tetragonal intermetallic CoNi3Al8 (P4/mmm, tetragonal)
functional: DFT (LDA)
volume: 14.5 Å3/atom

trigonal As1 Br1 Zn2 (P3m1, trigonal)
functional: DFT (PBEsol)
volume: 25.0 Å3/atom

orthorhombic intermetallic ScTaSn2 (Pmn2_1, orthorhombic)
functional: DFT (PBEsol)
volume: 21.2 Å3/atom

monoclinic Ge1 Hf1 N8 Si2 Sn2 (Cm, monoclinic), +0.8% [001] uniaxial strain
functional: SevenNet-0+D3(BJ) (machine-learned potential)
volume: 11.1 Å3/atom

rhombohedral nickel indium antimonide (Ni4In7Sb) (R3m, rhombohedral), -1.2% isotropic strain within the (0001) plane
functional: DFT (PBE)
volume: 20.0 Å3/atom

orthorhombic Ge2 O8 Si1 Zr1 (Cmmm, orthorhombic)
functional: DFT (r2SCAN)
volume: 9.8 Å3/atom

Ta2NbVO10 (Pm)
functional: DFT (LDA)
volume: 11.5 Å3/atom

tetragonal intermetallic CoNi2Al3 (P4/mmm, tetragonal), +2% isotropic strain within the (001) plane
functional: EAM (force field)
volume: 11.7 Å3/atom

HfNbVSi6 (P2)
functional: SevenNet-l3i5 (machine-learned potential)
volume: 14.6 Å3/atom

orthorhombic perovskite barium metatitanate
functional: SevenNet-l3i5 (machine-learned potential)
volume: 13.6 Å3/atom
measured: volume 12.85 Å³/atom (diffraction)

monoclinic indium aluminum antimonide (InAl4Sb5) (Cm, monoclinic)
functional: SevenNet-l3i5 (machine-learned potential)
volume: 31.4 Å3/atom

B2 AuZn (Pm-3m)
functional: DFT (r2SCAN)
volume: 15.7 Å3/atom
measured: volume 16.23 Å³/atom (diffraction)

orthorhombic calcium chromium oxide (Ca2Cr2O5) (Pbam, orthorhombic), +2% isotropic strain within the (001) plane
functional: PET-OMat-S (machine-learned potential)
remark: not the ground state
volume: 12.5 Å3/atom

orthorhombic tungsten titanium silicide (WTi3Si4) (Pmm2, orthorhombic), -0.5% [001] uniaxial strain
functional: PET-MAD-S 1.6 (machine-learned potential)
volume: 14.6 Å3/atom

wurtzite beryllium selenide
functional: DFT (r2SCAN)
volume: 17.3 Å3/atom

W3MoO12 (Amm2), +1.2% uniaxial strain along [010]
functional: DFT (PBE)
volume: 14.4 Å3/atom

NbTi2Al6 (C222)
functional: MACE-MPA-0 (machine-learned potential)
volume: 16.9 Å3/atom

tetragonal Ag2 Br4 Cl2 Sn1 (I4/mmm, tetragonal)
functional: AM05
volume: 27.3 Å3/atom

monoclinic intermetallic CoCu (P2/m, monoclinic)
functional: DFT (PBEsol)
volume: 10.9 Å3/atom

orthorhombic Cu1 F4 P1 (Cmmm, orthorhombic), at 8 GPa
functional: SevenNet-0 (machine-learned potential)
remark: doubtful: it relaxed to a cell whose proportions differ from the given one's by over 8%
volume: 11.8 Å3/atom

orthorhombic Ba1 Mg1 O7 Te2 (Ama2, orthorhombic), +1.5% [100] uniaxial strain
functional: DFT (r2SCAN)
volume: 14.2 Å3/atom
measured: unstrained Ba1 Mg1 O7 Te2 (Ama2): volume 14.04 Å³/atom (296 K, diffraction)

orthorhombic barium iron vanadium oxide (BaFe2V2O9) (Cmc2_1, orthorhombic)
functional: PBE+U
volume: 15.1 Å3/atom

zinc-blende indium monoantimonide
functional: PET-MAD-S 1.6 (machine-learned potential)
volume: 35.0 Å3/atom
measured: volume 34.12 Å³/atom (diffraction)

orthorhombic scandium barium copper oxide (ScBa2Cu3O7) (Pmmm, orthorhombic), at 2 GPa
functional: MACE-MPA-0 (machine-learned potential)
volume: 13.0 Å3/atom

hexagonal LiO (dilithium peroxide) (P-62m, hexagonal)
functional: PET-OMat-S (machine-learned potential)
volume: 8.4 Å3/atom
measured: LiO (P63/mmc): volume 8.37 Å³/atom (diffraction)

rhombohedral As3 B2 In3 P2 (R3m, rhombohedral)
functional: DFT (LDA)
volume: 20.8 Å3/atom

hexagonal BP (boron monophosphide) (P-6m2, hexagonal)
functional: DFT (PBE)
volume: 10.4 Å3/atom
measured: BP (F-43m): volume 11.68 Å³/atom (diffraction)

GeInSbS4 (I-4m2)
functional: DFT (LDA)
volume: 21.4 Å3/atom

rhombohedral Al3 As2 In1 P2 (R3m, rhombohedral), at 4 GPa
functional: PBE+D3
volume: 22.3 Å3/atom

orthorhombic PbZrO3 (lead(II) zirconate) (Cmcm, orthorhombic)
functional: DFT (PBEsol)
volume: 13.9 Å3/atom
measured: PbZrO3 (Pbam): volume 14.27 Å³/atom (100 K, diffraction)

Na2CoGaF7 (Imma)
functional: PBE+U
volume: 13.1 Å3/atom

tetragonal Nd2CuO4 (neodymium copper oxide) (I4/mmm, tetragonal), +1.5% isotropic strain within the (001) plane
functional: CHGNet 0.3.0 (machine-learned potential)
volume: 14.2 Å3/atom
measured: unstrained Nd2CuO4 (I4/mmm): volume 13.57 Å³/atom (293 K, diffraction)